{"formula": "zinc blende ZnS", "case": "(110) facet, thickness t = 11.6 Å", "xc": "PBE", "surface formation energy [J/m^2]": 0.4}
{"formula": "C54 TiSi2", "sg": "Fddd", "case": "(010) surface, 4.1 Å film", "xc": "PW91", "DOS within ~0.2 eV of EF [states/eV per atom]": 0.762}
{"formula": "InSe", "sg": "R3m, rhombohedral", "case": "free-standing 2D crystal, layer count 2", "xc": "HSE03", "calculated bandgap [eV]": 1.6, "observed": "InSe (layered, R3m): optical gap = 1.73 eV (few layers, 3 layers, 8 K, photoluminescence)"}
{"formula": "Tl3AsSeS2", "sg": "Cm", "xc": "PBE", "orientationally averaged effective hole mass (harmonic average) [m0]": 0.717, "Voigt–Reuss–Hill shear modulus [GPa]": 4.12, "VRH Young's modulus [GPa]": 11.05, "largest normal-mode wavenumber at the simulation cell's Brillouin-zone center [1/cm]": 334.6, "Voigt-Reuss-Hill Poisson ratio ν_VRH": 0.341, "longitudinal wave velocity of the polycrystalline aggregate [km s⁻¹]": 1.614}
{"formula": "HfZrSe2Te2", "sg": "Pm", "xc": "PBE+D3(BJ)", "cell parameter a [Å]": 6.359, "lattice constant b [Å]": 3.795, "c-axis length [Å]": 6.585, "volumetric mass density [g/cm³]": 7.136, "average distance from each atom to its closest neighbor [Å]": 2.734, "∠(a, c) of the conventional cell [°]": 90.06}
{"formula": "FeCo₂", "case": "film with its surfaces parallel to the (0001) planes, parent-cubic {111} orientation, thickness of about 12 Å, with replacement of the outermost cobalt by iridium", "xc": "PW91", "net magnetization [μB/atom]": 1.3}
{"formula": "InTe", "sg": "R3m", "case": "sheet, 1 layer", "xc": "HSE06@PBE", "EA [eV]": 3.6}
{"formula": "Ge5Si", "sg": "P3m1", "case": "(11-20) surface, 4.0 Å film, hydrogen-capped", "xc": "PBE", "ionization energy [eV]": 5.0}
{"formula": "NbGeCSi", "sg": "P3m1", "case": "(11-20) surface, 5.5 Å film", "xc": "PBE", "workfunction [eV]": 3.9}
{"formula": "MoSi₂", "case": "film with its surfaces parallel to the (100) planes, ≈8 Å thick, Mo → Nb substitution at the outermost Mo sites", "xc": "PBEsol", "workfunction [eV]": 4.7}
{"formula": "W₂Co₂BP", "sg": "Pmn2₁, orthorhombic", "case": "(010) facet, thickness t = 5.8 Å", "xc": "PBEsol", "surface formation energy [J/m^2]": 3.0}
{"formula": "wurtzite BP", "sg": "P6₃mc, hexagonal", "xc": "LDA", "V/N [Å³/atom]": 11, "observed": "BP (F-43m): volume = 11.68 Å³/atom (diffraction)"}
{"formula": "ordered Mg₀.₅Zn₀.₅O", "sg": "P3m1, trigonal", "case": "(112̄0) facet, thickness t = 9.9 Å", "xc": "HSE06+D3(BJ)", "EA [eV]": 3.2}
{"formula": "Ni2GeSi", "sg": "P21/m", "case": "(010) surface, 6.8 Å film", "xc": "PW91", "workfunction [eV]": 4.6}
{"formula": "Na2TaNbO6", "sg": "R3", "xc": "LDA", "V/N [Å³/atom]": 12}
{"formula": "TiRuO₄", "sg": "Cmmm, orthorhombic", "case": "(100) facet, thickness t = 6.5 Å", "xc": "PBEsol", "remark": "doubtful: it includes the strain energy of another functional's geometry", "surface formation energy [J/m^2]": 1.0}